DFT results

* SnZrHfS6 [P3m1]: DFT-LDA theoretical band gap 0.66 eV
* Pt3RhO8 [P2/m]: GGA-PBEsol theoretical band gap 0.00 eV
* AlGaBiInSb4 [Aem2], -3% biaxial strain in the (100) plane, other dimensions held: r2SCAN meta-GGA electronic DOS in a window of about ±0.4 eV centered on the Fermi energy 0.201 states/eV per atom, E_strained − E_unstrained 20.58 meV/atom, half-trace of the in-plane stress tensor (compression negative) -3.377 GPa
* TiO2 [P6_222]: GGA-PBEsol (remark: doubtful) harmonic mean of the directional hole effective masses 1.628 mₑ; vs experimental value: TiO2 (anatase, I41/amd): hole mass 0.8 m_e
* Ga8P3As3Sb2 [Pm], +3.6% shear strain between [001] and [010]: r2SCAN meta-GGA theoretical band gap 0.45 eV
* AgAl [Pm-3m]: GGA-PBEsol (remark: doubtful) E − E(P4/mmm) 34.14 meV/atom
* Fe2SiP [Pmc2_1], spins alternating (100) planes: r2SCAN meta-GGA (remark: doubtful: it includes the strain energy of another functional's geometry) ΔE relative to the FM-initialized calculation 77.54 meV per Fe atom
* CoFe [Imma], +0.8% biaxial strain in the (001) plane: EAM (force field) E_strained − E_unstrained 1.567 meV/atom, half-trace of the in-plane stress tensor (compression negative) 2.701 GPa
* ZrBaGe2 [Pmn2_1], -2% uniaxial strain along [010]: rSCAN electronic DOS in a window of about ±0.2 eV centered on the Fermi energy 0.542 states/eV per atom
* L12 MnNi3: GGA-PBEsol density 8.906 g cm⁻³, mean NN distance 2.479 Å, lattice parameter along the a axis 3.505 Å, ⟨d⟩ from the Mn site to its 12 NNs 2.479 Å; vs experimental value: a = 3.59 Å (L1_2)
* CuMgSSe [Pmm2]: PET-OMat-S (machine-learned potential) E_f -0.65 eV per atom
* BaF2 [Fm-3m], on the lattice of SrF2: GW (G0W0 from PBE) theoretical minimum direct energy gap 10.69 eV; vs experimental value: unstrained BaF2 (fluorite, Fm-3m): smallest direct gap 11.0 eV (single crystal, Γ15-Γ1 interband transition, above exciton peak, reflection spectra)
* GeSi2O6 [C222], -1.5% biaxial strain in the (001) plane, other dimensions held: GGA-PBEsol theoretical minimum direct energy gap 4.755 eV
* VHfN2 [P4/mmm]: GGA-PBE (remark: not the ground state) bulk elastic modulus 242 GPa
* RuCo2Mn3Ge6 [Cmmm]: PET-OMat-S (machine-learned potential) mean atomic volume 15.0 Å^3/atom
* ordered Ta0.5Nb0.5Se4 [P422], +2.4% biaxial strain in the (001) plane: GGA-PBEsol mean atomic volume 23.1 Å^3/atom
* InGa2Al3N6 [Cm], +2.4% biaxial strain in the (010) plane, other dimensions held: GGA-PBE E_strained − E_unstrained 16.61 meV/atom, half-trace of the in-plane stress tensor (compression negative) 9.088 GPa
* ordered AlP0.5As0.5 [R3m]: GGA-PBEsol bulk elastic modulus 79 GPa
* HfGe2Si3N8 [C2], -3% biaxial strain in the (001) plane: r2SCAN meta-GGA (remark: doubtful) harmonic mean of the directional hole effective masses 1.398 mₑ, E_strained − E_unstrained 27.50 meV/atom
* NiHfGe [P4/nmm]: GGA-PBE electronic DOS in a window of about ±0.2 eV centered on the Fermi energy 0.449 states/eV per atom
* SnPbBa2O6 [P4/mmm]: GGA-PBEsol mean atomic volume 14.9 Å^3/atom
* Al10W3NbTi2 [P4mm], +3% biaxial strain in the (110) plane, other dimensions held: DFT-LDA electronic DOS in a window of about ±0.4 eV centered on the Fermi energy 0.535 states/eV per atom, half-trace of the in-plane stress tensor (compression negative) 10.12 GPa
* Ga5InN6 [P3m1], +3% biaxial strain in the (0001) plane: r2SCAN meta-GGA average electron effective mass 0.13 mₑ
* YSb [F-43m]: GGA-PBEsol mean atomic volume 40.4 Å^3/atom; vs experimental value: YSb (Fm-3m): volume 29.28 Å³/atom (diffraction)
* α-WB, -3% uniaxial strain along [110]: r2SCAN meta-GGA (remark: doubtful: the average over energy may be far from the value at the Fermi level itself, and can even change the other way) electronic DOS in a window of about ±0.2 eV centered on the Fermi energy 0.286 states/eV per atom
* Zn2SrGe2 [I4/mmm]: r²SCAN+rVV10 electronic DOS in a window of about ±0.2 eV centered on the Fermi energy 0.179 states/eV per atom
* VCaAsO6 [Cm]: DFT-LDA (remark: doubtful) average electron effective mass 4.34 mₑ
* Zr2CSi [Pmmn]: r²SCAN+SOC electronic DOS in a window of about ±0.2 eV centered on the Fermi energy 0.233 states/eV per atom
* ScAlB2N4 [P3m1]: DFT-LDA average electron effective mass 1.23 mₑ
* L12 Sn3La: PBE+D3 aggregate compressional wave velocity V_P 3.580 km/s, v_t (polycrystal) 1.940 km/s, Debye temperature (elastic) 212.8 K; vs experimental value: Debye temperature 205 K (calorimetric, experimental value quoted from Bucher et al.)
* GeSiS2Se2 [P1], P1 order with 58% unlike pairs: PET-OMAD-S (machine-learned potential) mean atomic volume 24.4 Å^3/atom
* ordered Ga0.75Al0.25P [P3m1], +1% uniaxial strain along [0001]: rSCAN mean atomic volume 20.7 Å^3/atom